First-principles data

Ba$_{10}$RuO$_{11}$ (Immm) by r2SCAN meta-GGA -> ρ$_{calc}$ 6.14 g/cm3, decomposition energy (negative if stable) 25 meV per atom, cohesive energy of the solid 5.23 eV atom⁻¹
Cu3SbS4 (Pmn21) by r2SCAN meta-GGA -> B$_{0}$ 76 GPa
Sr$_{8}$Al$_{12}$AsO$_{24}$I (P$\bar{4}$3m), (110) surface plane by r2SCAN meta-GGA (remark: may be polar) -> specific surface energy 1.17 J m-2
Mo$_{2}$O$_{5}$ (C2/m) by r2SCAN+U -> maximum local moment m$_{max}$ 0.39 Bohr magnetons, magnetization 0.00 T, energy of the lowest non-ferromagnetic order relative to the ferromagnetic state -134 meV per magnetic atom
AcCu$_{8}$In$_{7}$O$_{16}$ (C2/m), (100) surface plane by r2SCAN meta-GGA -> specific surface energy 0.73 J m-2
V2Mo3Te10 (C2/m) by r2SCAN+D4 -> B$_{0}$ 32 GPa
Rh2Pd5Au6Hg2Cd12 (Cmmm), (010) surface by RPBE -> RPBE adsorption energy of O 2.30 eV, OOH adsorption energy (RPBE) 4.02 eV, ΔE(*O) − ΔE(*OOH) (GGA-RPBE) -1.72 eV
PdPt$_{2}$Ag$_{12}$Au$_{21}$ (P$\bar{3}$m1), (0001) surface plane by RPBE -> CO adsorption energy (RPBE) 0.02 eV, COOH adsorption energy (RPBE) 0.21 eV, ΔE_CO* − ΔE_COOH* calculated with RPBE -0.19 eV
Cs$_{2}$BaCaH$_{6}$ (Fm$\bar{3}$m) by an estimate of Ce³⁺'s light (PBEsol ΔSCF and a learned potential's force constants) -> estimated Stokes shift of the Ce³⁺ emission 0.63 eV, est. emission FWHM per band (Ce³⁺ doublet, 300 K) 436 meV
Y2Si2O7 (C2) by DFT (PBEsol) -> shear modulus of elasticity 49 GPa, Young's modulus of elasticity 126 GPa; vs experiment: Y2Si2O7 (C2/m): shear modulus 65 GPa; Y2Si2O7 (beta (type C), C2/m): Young's modulus 188 GPa (ceramic, 300 K, nanoindentation)
Si$_{4}$B$_{2}$O$_{11}$ (C2/m) by HSE06 hybrid DFT -> computed E$_{gap}$ 7.40 eV
KCr$_{22}$S$_{36}$ (P$\bar{1}$) by r2SCAN meta-GGA (remark: the magnetic order is undecided) -> net spin moment 0.93 μB per atom
LaMoN$_{3}$ (R$\bar{3}$c) by r2SCAN meta-GGA -> volume per atom 12.6 A^3/atom
monoclinic Ga$_{2}$S$_{3}$ by r2SCAN meta-GGA -> volume per atom 22.0 A^3/atom; vs experiment: volume 21.34 Å³/atom (294 K, diffraction)
Zn$_{6}$PtO$_{8}$ (Fm$\bar{3}$m) by the study of doping limits (r2SCAN, against HSE06's band edges) -> VBM-referenced Fermi energy at the hole-doping limit 0.85 eV, depth of the n-type pinning level below the bottom of the conduction band 0.91 eV, lower of the n-type and p-type doping limits 0.85 eV
Sr8MgAl3Nb4O24 (P4/m), neutral O vacancy, O-rich by r2SCAN meta-GGA -> formation energy 0.19 eV